At the revPBE level, rock-salt tantalum carbide shows an E_f of -0.56 eV per atom. As measured, it has a formation enthalpy of -144 kJ/mol.
According to HSE06 hybrid DFT, rutile MnF2 in P42/mnm (on the r2SCAN+rVV10 structure) (remark: on the structure from r²SCAN+rVV10, of the electrons alone, at long wavelengths) has a refr. index of 1.52 and a birefringence Δn of 0.0256. In experiments on it, the refractive index is 1.476 (rutile, single crystal) and the size of the birefringence is 0.029 (at 632 nm).
According to PET-OMat (a learned potential that was trained on PBE), at its own relaxed structure and not DFT's, rock-salt rubidium hydride in Fm3̄m has an E_f of -0.16 eV per atom. Experiment gives it a formation enthalpy of -52.3 kJ/mol (single crystal, 298 K).
At the HSE06+D3 level, witherite (barium carbonate) in Pnma shows an E_f of -2.44 eV per atom. Experiment gives it a formation enthalpy of -1216 kJ/mol (298 K).
According to HSEsol, molybdenum sesquisulfide (Mo₂S₃) in P2₁/m has an E_f of -0.84 eV per atom. Measurements on it find a formation enthalpy of -102 kcal/mol (298 K).
At the r²SCAN+rVV10 level, szomolnokite (FeSO₄·H₂O) in C2/c shows a volume per atom of 9.9 A^3/atom. Experiment gives FeSO4·H2O (C2/c) a volume of 10.12 Å³/atom (193 K, diffraction).
At the optB88-vdW level, B1 rubidium bromide shows a zone-centre transverse optical phonon frequency of 94.3 cm⁻¹. Experimentally, it has a zone-centre TO phonon of 87.6 cm⁻¹ (single crystal).
At the DFT (PBE) level, AgLaSb₂ in P4/nmm shows a volume per atom of 26.9 A^3/atom.
At the r²SCAN0 level, Os₂CsO₆ in Fd3̄m shows an E_f of -1.23 eV per atom.
According to rVV10, α-calcium fluoride has a lattice parameter along the a axis of 5.470 angstrom. When it is measured, a = 5.45 Å.
According to r2SCAN meta-GGA, chalcopyrite lithium indium telluride in I4̄2d has a lattice parameter along the a axis of 6.496 angstrom and a c-axis lattice parameter of 12.663 angstrom. Experiment gives LiInTe2 (I-42d) a = 6.419, c = 12.486 Å (tetragonal).
At the vdW-DF-cx level, Ni3TeO6 in R3 shows a m_spin(Ni) of 1.46 μ_B. Experimentally, it has an ordered moment of 1.93 μB (for Ni, taken as equal on the three Ni sites, at 1.5 K, by neutron diffraction, on a powder).
At the optB88-vdW level, spinel iron chromium sulfide shows an E_f of -0.73 eV per atom. When FeCr2S4 (Fd-3m) is measured, the formation enthalpy is -488.4 kJ/mol, or -0.7231 eV/atom (powder, 298.15 K, solid-state galvanic cell EMF).
At the revPBE level, Fe₂YbO₄ in R3̄m shows a volume per atom of 12.8 A^3/atom. In the lab, it shows a volume of 12.33 Å³/atom (diffraction).
At the HSEsol level, triclinic copper tungstate shows a C33 of 209 GPa, a C44 of 84.0 GPa and a C66 of 81.2 GPa.
At the r2SCAN meta-GGA level, klockmannite copper(II) selenide in P6₃/mmc shows a volume per atom of 19.9 A^3/atom. In experiments on it, the volume is 19.31 Å³/atom (diffraction).